When CaCrO2 in #123 is calculated with r2SCAN+U, the bulk modulus B is 130 GPa. We ran r2SCAN meta-GGA on Hf2Ti2VMn6Si in P-3m1 and found that its ΔHf is -0.27 eV/atom. When CuMoN2 in #194 is calculated with r2SCAN meta-GGA, the net magnetization is 0.17 μ_B/atom. When Ta4CrSi3 in #140 (double counting: fixed, bands: r2scan, kelvin: 600) is calculated with r2SCAN+DMFT at 600 K with a fixed double counting, paramagnetic, the paramagnetic DMFT band gap is 0.0 eV, the effective mass enhancement from dynamical mean-field theory is 1.41, the Sommerfeld coefficient γ per formula unit from DMFT is 16.3 mJ/(mol K²), the local magnetic moment at long times in dynamical mean-field theory is 0.72 μB and the instantaneous on-site magnetic moment m_inst (DMFT) is 2.08 μB. We ran r2SCAN meta-GGA on Mn2GaSi in #12 (remark: the magnetic order is undecided) and found that its largest atom-resolved magnetic moment is 3.42 μB, its volume magnetization μ0M is 0.00 T, its magnitude of the spin polarisation P at the Fermi energy is 0.00 % and its energy advantage of parallel spin alignment over the best alternative arrangement is -35 meV per magnetic atom. When LuVBi2 in #12 is calculated with r2SCAN+rVV10, the largest atom-resolved magnetic moment is 2.39 μB, the volume magnetization μ0M is 0.00 T, the magnitude of the spin polarisation P at the Fermi energy is 0.00 % and the energy advantage of parallel spin alignment over the best alternative arrangement is -127 meV per magnetic atom. When PdIn2SiSe6 in #2 is calculated with r2SCAN+rVV10, the ΔHf is -0.50 eV/atom. When FeNi2 in Immm is calculated with r2SCAN meta-GGA, the mass density is 8.76 g/cm3, the formation energy with respect to competing phases is 37 meV per atom, the cohesive energy is 4.74 eV/atom and the DOS(EF) is 0.63 per eV per atom. Measurements on FeNi2 (awaruite, Pm-3m) find a density of 8.1 g/cm³ (natural mineral, specific gravity, minor Co, S and SiO2). We ran r2SCAN+rVV10 on CuSn2O3 in #6 and found that its net magnetization is 0.00 μ_B/atom. We ran r2SCAN meta-GGA on SrRu2O6 in #162 and found that its largest atom-resolved magnetic moment is 1.41 μB, its volume magnetization μ0M is 0.00 T and its energy advantage of parallel spin alignment over the best alternative arrangement is -206.7 meV per magnetic atom. Measurements on SrRu2O6 (P-31m) find an ordered moment of 1.4 μB (for Ru, roughly). When the (110) surface of Fr4RaSr2CaBi4 in Pmn21 is calculated with r2SCAN+rVV10, the γ_surf is 0.44 J/m^2. We ran r2SCAN meta-GGA on a hexagonal Mn3Sn(0001) slab and found that its γ_surf is 1.03 J/m^2. When K2PdH4 in #139 is calculated with r2SCAN meta-GGA, the ΔHf is -0.36 eV/atom. We ran r2SCAN meta-GGA on Sr7Ti2Ta4O21 in #1 (spin-unpolarized) and found that its calculated minimum direct band gap is 2.45 eV. When CaSn2As2 in R-3m is calculated with r2SCAN+rVV10, the bulk modulus B is 50 GPa. When NaCu3Zn2Ru2O12 in #201 is calculated with r2SCAN+U, the largest atom-resolved magnetic moment is 1.31 μB, the volume magnetization μ0M is 0.00 T and the energy advantage of parallel spin alignment over the best alternative arrangement is -58 meV per magnetic atom. We ran r2SCAN meta-GGA on NbMnSi in P-62m and found that its largest atom-resolved magnetic moment is 2.82 μB, its volume magnetization μ0M is 0.00 T, its magnitude of the spin polarisation P at the Fermi energy is 0.00 % and its energy advantage of parallel spin alignment over the best alternative arrangement is -80 meV per magnetic atom. When BaB2C2 in I4/mcm is calculated with r2SCAN meta-GGA, the mass density is 4.57 g/cm3, the formation energy with respect to competing phases is 29 meV per atom and the cohesive energy is 6.23 eV/atom. When a LiZn2GaSe4(0 0 1) slab in #121 is calculated with r2SCAN+rVV10, the γ_surf is 0.68 J/m^2. We ran r2SCAN meta-GGA on RbSmGaH7 in #14 and found that its average volume per atom is 13.2 Å³ per atom. We ran r2SCAN+rVV10 on PdGaF7 in #71 and found that its average volume per atom is 11.8 Å³ per atom. We ran r2SCAN meta-GGA on ScIn3O3 in P31m and found that its average volume per atom is 16.9 Å³ per atom. When FeRhGa2 in I4/mmm is calculated with r2SCAN meta-GGA, the bulk modulus B is 166 GPa. When Ag2TeO2 in #2 is calculated with r2SCAN+rVV10, the ΔHf is -0.51 eV/atom. When Cu2Zr2O5 in #14 is calculated with r2SCAN meta-GGA, the mass density is 5.32 g/cm3, the formation energy with respect to competing phases is 70 meV per atom and the cohesive energy is 6.30 eV/atom. We ran the relaxation of a second structure type (r2SCAN) on chalcopyrite ZnGeP2 in I-42d and found that its DFT energy gap shift ΔEg (initial phase → α-NaFeO2-type polymorph) is -1.43 eV and its relative volume change on going to the α-NaFeO2-type phase is -17.1 %. When GaAlO3 in #148 (spin-unpolarized) is calculated with r2SCAN+U, the ΔHf is -2.77 eV/atom. We ran r2SCAN+U on KFePdF6 in #139 and found that its net moment per magnetic atom from an unconstrained noncollinear calculation is 0.00 μB. We ran HSEsol on BaAgAs in #187 and found that its calculated minimum direct band gap is 1.03 eV, its calculated band gap with SOC is 0.24 eV, its mass density is 6.57 g/cm3 and its formation energy with respect to competing phases is 26 meV per atom. We ran derived from the RPA on the spins' coupling (on r2SCAN+U's orbitals) on Fe2(SO4)2(OH)2·7H2O in P1 and found that its RPA stabilization energy of the lowest antiferro- or ferrimagnetic order over FM is 43 meV per magnetic atom. When Mg2In3CrS8 in #166 is calculated with r2SCAN meta-GGA, the net magnetization is 0.00 μ_B/atom. We ran r2SCAN meta-GGA on MgHfZn2 in #160 and found that its mass density is 7.91 g/cm3, its formation energy with respect to competing phases is 56 meV per atom, its cohesive energy is 2.91 eV/atom and its DOS(EF) is 0.40 per eV per atom.